crystal; symmetry; system; method; remark; result; measured
dibismuth trimolybdenum dodecaoxide (Bi2Mo3O12); P2_1/c, No. 14; -; vdW-DF3-opt2; -; ΔEf -1.93 eV/atom; -
rhombohedral antimony triiodide; -; -; r2SCAN; -; mean atomic volume 44.3 A^3/atom; volume 42.20 Å³/atom (diffraction)
orthorhombic perovskite NGO; -; -; r²SCAN+D4; the highest of several in any direction; LO phonon frequency at Γ 657 1/cm; -
antifluorite disodium oxide; -; -; optB86b-vdW; -; mean atomic volume 14.2 A^3/atom; volume 14.25 Å³/atom (diffraction)
fluorite-type strontium chloride; Fm-3m, No. 225; -; BLYP; -; zone-center TO phonon frequency 116 1/cm; zone-centre TO phonon 147 cm⁻¹ (fluorite)
monoclinic potassium hexafluoroyttrate; -; -; HSE06+D3; without LO-TO splitting; maximum zone-center phonon frequency (no LO-TO splitting) 473 1/cm; -
BaV2O6·H2O; P2_12_12_1, No. 19; -; rVV10; -; "a-axis lattice constant 7.410 Å; b-axis lattice constant 9.049 Å; lattice parameter c 9.791 Å"; -
Na3Sn2ClF6; R-3c, No. 167; -; SCAN; -; calculated min. direct gap 3.79 eV; -
epsilon-iron monosilicide; P2_13, No. 198; -; PET-OMATPES (a learned potential that was trained on r²SCAN), at its own relaxed structure and not DFT's; -; ΔEf -0.28 eV/atom; formation enthalpy -19 kcal/mol, or -0.412 eV/atom (298 K)
Th7Rh3; P6_3mc, No. 186; -; AM05; -; "a-axis lattice constant 9.881 Å; lattice parameter c 6.197 Å"; a = 10.031, c = 6.287 Å (D102)
Na7Co2O6; C2/c, No. 15; -; PBE0; -; ΔEf -1.40 eV/atom; -
zinc-blende GaP; F-43m; on the r2SCAN structure; AFQMC, under hydrostatic pressure; in a supercell of 8 atoms, carried to the infinite crystal by the RPA; bulk modulus B0 95 GPa; bulk modulus 87.4 GPa (zincblende, EXAFS)
tetragonal gadolinium dicarbide; -; -; BLYP; -; ΔEf -0.30 eV/atom; formation enthalpy -25 kcal/mol, or -0.361 eV/atom (298 K)
CsCl-type thallous bromide; Pm-3m, No. 221; -; PBE0; -; calculated band gap Eg 3.29 eV; band gap 2.63 eV (single crystal, luminescence excitation spectra)
NaCl-type uranium mononitride; -; -; PBEsol; -; a-axis lattice constant 4.807 Å; a = 4.89 Å
alpha-copper gallium oxide; -; -; PET-MAD, harmonic, on a structure that the potential relaxed and DFT didn't; without LO-TO splitting; maximum zone-center phonon frequency (no LO-TO splitting) 715 1/cm; highest zone-centre phonon 729 cm⁻¹ (rhombohedral delafossite, Raman spectroscopy)
hcp erbium metal; -; -; AM05; -; bulk modulus B0 46 GPa; bulk modulus 44.4 GPa (CRC handbook value)
KTP-type rubidium titanyl arsenate; -; -; BLYP; -; static relative permittivity 18.6; -
β-lithium aluminide; -; -; r2SCAN; -; crystal cohesive energy 2.78 eV/atom; -
Mn5Si3O12 garnet; -; -; PBE0; -; ΔEf -2.37 eV/atom; -
delta-tungsten carbide; -; -; r2SCAN; -; "elastic constant C33 1002 GPa; elastic constant C44 317 GPa; elastic constant C66 248 GPa"; C33 972 GPa (single crystal), C44 328 GPa (single crystal, ultrasonic pulse-echo)
Sr2SnSe5; P2_12_12, No. 18; -; r²SCAN0; -; calculated band gap Eg 2.82 eV; -
ferroelectric LiTaO3; R3c; -; rVV10; -; ΔEf -2.91 eV/atom; formation enthalpy -1419.2 kJ/mol (hexagonal, 298 K)
antifluorite magnesium plumbide; -; -; HSE06+D3; -; bulk modulus B0 48 GPa; bulk modulus 38.6 GPa
spinel zinc thiochromite; Fd-3m, No. 227; -; HSEsol; -; bulk modulus B0 103 GPa; bulk modulus 96 GPa (300 K, synchrotron powder XRD in a diamond anvil cell with helium)
Rb3Ta2AsS11; Cc; -; AM05; -; "a-axis lattice constant 14.585 Å; b-axis lattice constant 13.360 Å; lattice parameter c 9.738 Å; β 97.27 degrees"; -
calcium metavanadate (CaV2O6); C2/m, No. 12; geometry optimized with r2SCAN; r²SCANh; -; calculated min. direct gap 4.15 eV; -
orthorhombic lanthanum indate; -; -; optB88-vdW; -; ΔEf -2.76 eV/atom; -
strontium chromate (SrCrO4); P2_1/c, No. 14; -; r²SCANh; -; ΔEf -2.44 eV/atom; formation enthalpy -1435 kJ/mol (monoclinic)
Ni2TaAl; Fm-3m, No. 225; -; AM05; -; a-axis lattice constant 5.914 Å; a = 5.96 Å
pyrite-type rhodium diselenide; -; -; PBE; -; magnetic moment per atom 0.00 μB per atom; -
MgS; F-43m; on the r2SCAN structure; QSGW with the vertex; -; calculated min. direct gap 5.58 eV; -